First-principles data

Al₂GeO₉Ti₂ in R-3c, No. 167 | DFT (r2SCAN) | volume 9.3 Å^3/atom
CdLiNaTe₂ in P3m1, No. 156 | r²SCAN+rVV10 | volume 28.1 Å^3/atom
Y2Sc3S6 in C2/m | r²SCAN+rVV10 | volume 20.5 Å^3/atom
B₂LiSr in I4/mmm, No. 139 | r²SCAN+rVV10 | volume 17.3 Å^3/atom
MgS₂Tm in Fd-3m, No. 227 | DFT (r2SCAN) | volume 18.7 Å^3/atom
LiHg2AlPo4 in I-4 | DFT (r2SCAN) | volume 35.6 Å^3/atom
Ga₂Ge₂SSe in P3m1, No. 156 | r²SCAN+D4 | volume 23.1 Å^3/atom
AsCd₂GaS₂ in P3m1, No. 156 | r²SCAN+rVV10 | volume 24.1 Å^3/atom
SbTe₂Zn₃ in P3m1, No. 156 | r²SCAN+rVV10 | volume 27.9 Å^3/atom
CSnTi₂ MAX phase in P6₃/mmc, No. 194 | DFT-PBEsol | volume 14.5 Å^3/atom
B₆CoMgTa in Pmma, No. 51 | DFT (r2SCAN) | volume 8.8 Å^3/atom
B₂CLuNi₂ in I4/mmm, No. 139 | DFT (r2SCAN) | volume 10.4 Å^3/atom
Ir₅Li₃NiZn in Cm, No. 8 | DFT-PBEsol | volume 13.2 Å^3/atom
Nb₃O₁₂Sr₄Ti in Im-3m, No. 229 | DFT (r2SCAN) | volume 12.9 Å^3/atom
Cs₃Cu₅O₄ in C2/m, No. 12 | r²SCAN+U | volume 23.9 Å^3/atom [lab value: Cs3Cu5O4 (P21/c): volume 23.04 Å³/atom (diffraction)]
Nb₂SiTe₄ in P2₁/c, No. 14 | r²SCAN+rVV10 | volume 26.0 Å^3/atom